DFT results

PBEsol run on cerium tritelluride, sheet finished: maximum local spin moment = 0.660 μ_B
r2SCAN run on crednerite (CuMnO2), sheared by +1.8% between the [001] and [010] axes (remark: not the ground state) finished: net magnetic moment μ = 1.00 Bohr magnetons per atom
PBEsol run on BVSi2 (#160), under 8 GPa finished: density of states within about 0.2 eV of the Fermi energy = 0.446 states/eV per atom, avg. Fermi velocity v_F = 4.689 10⁵ m/s
rev-vdW-DF2 run on InBN2 (#59) finished: lattice parameter a = 2.860 angstrom, unit cell dimension b = 5.655 angstrom, c-axis lattice parameter = 5.612 angstrom, density ρ = 5.621 g/cm^3, average distance from each atom to its closest neighbor = 1.621 angstrom
r2SCAN run on 2H-carborundum (#186), starting from the wurtzite structure finished: calculated band gap = 2.66 eV; vs experiment: band gap = 3.33 eV (2H, indirect)
PBE run on rock-salt TiN (Fm-3m), +1% uniaxial strain along [001] (remark: without LO-TO splitting) finished: maximum zone-center phonon frequency (no LO-TO splitting) = 515 cm-1
PBEsol run on Li2NbOsS6 (#148), under 6 GPa finished: mean atomic volume = 15.8 Å3/atom
LDA run on hcp elemental thallium finished: mean atomic volume = 27.1 Å3/atom; vs experiment: volume = 28.57 Å³/atom (297 K, diffraction)
PBE run on mercury(II) sulfide (#194) (remark: doubtful: it includes the strain energy of another functional's geometry) finished: relative energy vs. the P3221 polymorph = 226.9 meV atom⁻¹
r²SCAN+D3(BJ) run on Sb2S3 (C2/m) finished: density ρ = 4.420 g/cm^3, average distance from each atom to its closest neighbor = 2.480 angstrom, lattice parameter a = 14.37 angstrom, unit cell dimension b = 3.790 angstrom, c-axis lattice parameter = 9.462 angstrom, lattice angle β of the conventional cell = 97.76 °; vs experiment: Sb2S3 (black, Pnma): density = 4.6 g/cm³ (298 K)
PBEsol run on CrPbO4 (#65), +1% (001) biaxial strain, out-of-plane dimension fixed finished: density of states within about 0.2 eV of the Fermi energy = 0.399 states/eV per atom, spin polarization near the Fermi level = 95.19 %, maximum local spin moment = 2.000 μ_B, strain energy = 2.030 meV atom⁻¹, average in-plane stress (σ_xx + σ_yy)/2 (tensile > 0) = 3.323 GPa
PBEsol run on GaAlNP (P3m1), +1% uniaxial strain along [0001] finished: strain energy = 1.049 meV atom⁻¹, σ_uniaxial (tensile > 0) = 2.274 GPa
GW (G0W0@PBE) run on t-hafnium dioxide, ε_biax = -1% in the (110) plane finished: calculated min. direct gap = 6.315 eV; vs experiment: unstrained HfO2 (phase not stated): smallest direct gap = 5.9 eV
optB88-vdW run on Cr2Au (I4/mmm) (remark: doubtful) finished: density of states within about 0.2 eV of the Fermi energy = 1.190 states/eV per atom, avg. Fermi velocity v_F = 2.657 10⁵ m/s
CHGNet 0.3.0 (machine-learned potential) run on Mg3SSeTe (P3m1), -0.5% uniaxial strain along [11-20] finished: strain energy = 0.048 meV atom⁻¹, σ_uniaxial (tensile > 0) = -0.111 GPa
rev-vdW-DF2 run on Si5C4Ge (#82), ε_biax = -1% in the (001) plane finished: calculated min. direct gap = 0.969 eV